Calculated properties

Cs3AgAuI [I4/mmm, #139] was studied in PBEsol, where its volume equals 40.8 Å³/atom.
Gd6Ga2CO [Fm-3m, #225] was studied in HSE06, where its volume equals 22.8 Å³/atom.
Within r2SCAN+SOC, CuPb2As3 [Cc, #9] is found to have a volume of 27.3 Å³/atom.
MgZnIn [F-43m] was studied in PET-OMat-S (machine-learned potential), where its volume equals 22.4 Å³/atom.
Within LDA, InPtPd2 [P4/mmm] is found to have a volume of 15.3 Å³/atom.
Within vdW-DF3-opt2, MnP-type WP (biaxially strained by +3% in the (001) plane) is found to have a volume of 15.1 Å³/atom. Experiment gives unstrained WP (Pnma) a volume of 14.39 Å³/atom (diffraction).
CaPd3B [P4mm, #99] was studied in r2SCAN+rVV10, where its volume equals 15.4 Å³/atom.
ZrSi2C3 [Imm2, #44] (biaxially strained by -2.4% in the (100) plane) was studied in r2SCAN-L, where its volume equals 11.7 Å³/atom.
GaPOS3 [P1, #1] was studied in vdW-DF, where its volume equals 22.2 Å³/atom.
Within PBEsol, Ti3Ga5 [Pmmm] is found to have a volume of 15.2 Å³/atom.
WCu2In [P4/mmm, #123] was studied in LDA, where its volume equals 14.2 Å³/atom.
Within PET-MAD-S 1.6+D3(BJ) (machine-learned potential), Ra4S3O [C2/m, #12] is found to have a volume of 32.6 Å³/atom.
BeCdZn2S4 [R3m] (+1.5% biaxial strain in the (0001) plane) was studied in PBEsol, where its volume equals 19.6 Å³/atom.
RuIn3 [P42/mnm, #136] was studied in r²SCAN, where its volume equals 22.5 Å³/atom.
Within LDA, K2AuCuTe2 [C2/m] is found to have a volume of 32.3 Å³/atom.
Within r²SCAN, Fe5Pt [Cmmm, #65] is found to have a volume of 12.5 Å³/atom.
Ga3AlAs2N2 [P3m1, #156] was studied in r²SCAN, where its volume equals 16.7 Å³/atom.
Within LDA, FeGa [Pm-3m] is found to have a volume of 11.4 Å³/atom. Measurements on FeGa (R-3m) find a volume of 13.33 Å³/atom (diffraction).
CaLa2Zn3 [P4/mmm, #123] was studied in HSE06, where its volume equals 26.7 Å³/atom.
Within SCAN+rVV10, Ga2S3 [Imm2] is found to have a volume of 21.3 Å³/atom. In the lab, Ga2S3 (Cc) shows a volume of 21.34 Å³/atom (294 K, diffraction).
InGa2P2Bi [Cm] was studied in PBEsol, where its volume equals 25.1 Å³/atom.
Within r²SCAN, SrPtGeSi2 [Fmm2, #42] is found to have a volume of 19.2 Å³/atom.
Within PBEsol, B5N3PAs [Imm2, #44] is found to have a volume of 8.2 Å³/atom.
SnPtS2Se2 [P-6m2, #187] was studied in rVV10, where its volume equals 22.7 Å³/atom.